Simulation summary

| Formula | Space group | System | experiment | Method | Remark | Result |
|---|---|---|---|---|---|---|
| Au₂In₃Ni | P3m1 | - | - | SevenNet-l3i5 (machine-learned potential) | - | lowest q = 0 optical phonon frequency ν_opt (minus sign if imaginary) 24.84 cm⁻¹ |
| BaPbTiSe4 | P21/m | - | - | r²SCAN | - | average distance from the Pb site to its 6 nearest neighbors 3.195 Å |
| CaO₃Sn | R3̄ | +0.75% [11̄00]/[112̄0] shear strain | - | HSE06+BSE | - | optical reflectivity at a wavelength of 589 nm 11.44 %; n at 589 nm 2.022 |
| Al₅As₃InP₃ | P3m1 | under uniaxial strain of -0.75% in the [112̄0] direction | - | B3LYP | - | calculated lowest direct bandgap 2.415 eV |
| SSe₃Zn₄ | Amm2 | - | - | HSE | - | calculated lowest direct bandgap 2.513 eV |
| Mn₄TiV₃ | Fmmm | - | - | GGA-PBEsol | - | magnetic moment 0.1 μ_B/atom |
| Al₈Co₂Ni₂RuW₃ | Fmmm | - | - | GGA-PBEsol | - | E_f -0.3 eV atom⁻¹ |
| 2H-Se₂Ta | - | - | volume 21.58 Å³/atom (diffraction) | rVV10 | - | V/N 23 Å3/atom |
| CdIr₅La₂Pt | Cm | - | - | r²SCAN | - | V/N 19 Å3/atom |
| Ga₄Mn | Im3̄m | (110) biaxial strain, ε_∥ = +2%, ε_⊥ = 0 | unstrained Ga4Mn (Im-3m): band gap 0 eV (a metal, no gap) | DFT-LDA | not the ground state | calculated band gap E_g 0.0 eV |
| B1 PY | - | - | - | r²SCAN | - | Hill-averaged Poisson ratio 0.212; isotropic aggregate V_P 6.374 km s⁻¹; transverse wave speed c_T in a polycrystalline solid 3.854 km s⁻¹; θ_D from elastic constants 446.4 K |
| HgMg3Se3Te | P3m1 | - | - | r²SCAN | - | electron effective mass 0.14 m_e |
| AgCuMgSiSe4 | I-4 | - | - | HSE | - | ρ 4.732 g cm⁻³; mean nearest-neighbour (NN) spacing 2.392 Å; unit-cell parameter a 5.763 Å; unit-cell parameter c 11.40 Å; average distance from the Mg site to its 4 nearest neighbors 2.614 Å |
| HNSr₂ | Fd3̄m | - | - | r2SCAN+D3(BJ) | - | harmonic average of the effective mass of holes over crystal directions 4.643 m_e |
| Hf2NbVN4 | P-1 | P-1 order with 60% unlike pairs | - | r²SCAN | - | N(E) within ~0.4 eV of E_F 0.221 states/eV per atom; configurational energy (Cm ordering taken as zero) -1.287 meV/atom |
| C₇H₅BrS₂ | P2₁ | - | - | rVV10 | - | V/N 13 Å3/atom |